Calculated properties

Within HSEsol, 2H delafossite AlCuO2 (ε_biax = +1% in the (10-10) plane) is found to have a calculated bandgap of 3.33 eV.
When SnSrO3 (Pnma) at ambient pressure is measured, the optical gap is 4.1 eV (roughly, an indirect gap, at an unstated temperature). Within LC-ωPBE, SnSrO3 (Imma) (under an applied pressure of 7.5 GPa) is found to have a calculated bandgap of 9.61 eV.
Within DD-PBE0, GeFBr (C2/m) is found to have a calculated bandgap of 4.14 eV.
Within r2SCAN meta-GGA, scheelite LuNbO4 (I41/a) (+1.6% biaxial strain in the (001) plane) is found to have a calculated bandgap of 4.14 eV.
Within HSE06 hybrid DFT, TaAsP (P2/c) (uniaxial [010] strain of +0.8%) is found to have a calculated bandgap of 0.00 eV.
Within r2SCAN meta-GGA, Hg3Zn3Se5Te (P3m1) is found to have a calculated bandgap of 0.00 eV.
Within DD-r2SCANH, cubic CaSiO3 perovskite (under an applied pressure of 6 GPa) is found to have a calculated bandgap of 7.74 eV.
Se2S (P21) (at 4 GPa) was studied in DD-r2SCANH, where its calculated bandgap equals 1.84 eV.
Sr2NaKCl6 (R3) ((10-10) biaxial strain, ε_∥ = -2.4%, ε_⊥ = 0) was studied in HSE06 hybrid DFT, where its calculated bandgap equals 6.77 eV.
Within HSE06 hybrid DFT, Ca2Sr2SiGe (Imma) ((001) biaxial strain, ε_∥ = +3%, ε_⊥ = 0) is found to have a calculated bandgap of 0.97 eV.
Ge3N (Cmmm) was studied in LAK, where its calculated bandgap equals 0.00 eV.
Within DFT (PBEsol), Ga3B3As4Sb2 (P3m1) (lattice fixed to that of Al3B3As4Sb2) is found to have a calculated bandgap of 0.00 eV.